Task: estimate the r2SCAN result for SrLaNiO4 [I4mm].
Answer: average volume per atom 13 A^3/atom

Q: What does r2SCAN+rVV10 give for SrPd2Zn2 [I4/mmm]?
A: The average volume per atom is 19 A^3/atom.

Q: What does r2SCAN+U give for hexagonal cerium(III) oxide?
A: The average volume per atom is 16 A^3/atom.
As measured, Ce2O3 (P321) has a volume of 15.80 Å³/atom (diffraction).

Task: estimate the r2SCAN+U result for CoVO4 [Imma].
Answer: average volume per atom 9 A^3/atom

Task: estimate the r2SCAN+rVV10 result for LiPbCl3 [Ia-3].
Answer: average volume per atom 25 A^3/atom

Q: What does r2SCAN give for Nd6O8(O2) [C2/m]?
A: The average volume per atom is 15 A^3/atom.

Task: estimate the r2SCAN result for Mo3C2 [P63/mmc].
Answer: average volume per atom 12 A^3/atom

Task: estimate the r2SCAN+rVV10 result for Sb2SeS2 [P21].
Answer: average volume per atom 27 A^3/atom

Task: estimate the r2SCAN result for LiCuFe4O8 [C2/m].
Answer: average volume per atom 10 A^3/atom

Task: estimate the r2SCAN result for Rb3NpO5 [P4/mmm].
Answer: average volume per atom 20 A^3/atom

Task: estimate the r2SCAN result for LiSbO3 (lithium antimonate) [Fddd].
Answer: average volume per atom 12 A^3/atom
Measurements on LiSbO3 (Pnna) find a volume of 10.78 Å³/atom (diffraction).

Task: estimate the PBE result for GdPd2Si [Pnma].
Answer: average volume per atom 18 A^3/atom

Q: What does r2SCAN give for Ca4Au3In [Im-3m]?
A: The average volume per atom is 25 A^3/atom.

Q: What does HSE06 give for Li2CuP [Cmcm]?
A: The average volume per atom is 15 A^3/atom.
In experiments on Li2CuP (P-3m1), the volume is 13.68 Å³/atom (diffraction).

Q: What does r2SCAN give for KBH4 (potassium borohydride) [Pm-3n]?
A: The average volume per atom is 17 A^3/atom.
Experimentally, KBH4 (P42/nmc) has a volume of 12.01 Å³/atom (diffraction).

Q: What does PBE give for ScPdSn [P-62c]?
A: The average volume per atom is 20 A^3/atom.

Task: estimate the r2SCAN result for LiAgB2S5 [C2221].
Answer: average volume per atom 21 A^3/atom

Q: What does PBE give for SrSeO3 (strontium selenite) [P21/m]?
A: The average volume per atom is 16 A^3/atom.
As measured, it has a volume of 15.29 Å³/atom (295 K, diffraction).

Task: estimate the PBE result for LaTa4B4 [Immm].
Answer: average volume per atom 14 A^3/atom

Q: What does PBE give for SmLuO3 [Cmcm]?
A: The average volume per atom is 14 A^3/atom.

Task: estimate the r2SCAN result for V2O5 [Cc].
Answer: average volume per atom 13 A^3/atom
Measurements on V2O5 (Pmmn) find a volume of 12.91 Å³/atom (diffraction).

Q: What does r2SCAN give for alpha-zirconium nitride iodide [Pmmn]?
A: The average volume per atom is 25 A^3/atom.

Task: estimate the r2SCAN result for LaReN3 [R-3c].
Answer: average volume per atom 12 A^3/atom

Q: What does r2SCAN+rVV10 give for FeRhO3 [R-3]?
A: The average volume per atom is 10 A^3/atom.

Q: What does r2SCAN give for LiMg2Mn2Te5 [C2]?
A: The average volume per atom is 32 A^3/atom.

Task: estimate the r2SCAN result for K2ZnPtF6 [Fm-3m].
Answer: average volume per atom 15 A^3/atom

Task: estimate the r2SCAN+U result for ScMoO3(PO4) [R3].
Answer: average volume per atom 18 A^3/atom

Q: What does r2SCAN give for Mn2N (dimanganese nitride) [P42/mnm]?
A: The average volume per atom is 11 A^3/atom.

Q: What does r2SCAN give for orthorhombic perovskite NaOsO3 (treated as non-magnetic)?
A: The average volume per atom is 11 A^3/atom.

Q: What does r2SCAN give for KSbSe2 [C2/c]?
A: The average volume per atom is 34 A^3/atom.
In experiments on KSbSe2 (P-1), the volume is 30.48 Å³/atom (diffraction).

Q: What does r2SCAN+rVV10 give for BaRu2O6 [Fm-3m]?
A: The average volume per atom is 13 A^3/atom.

Q: What does r2SCAN give for YMnCo [Imma]?
A: The average volume per atom is 17 A^3/atom.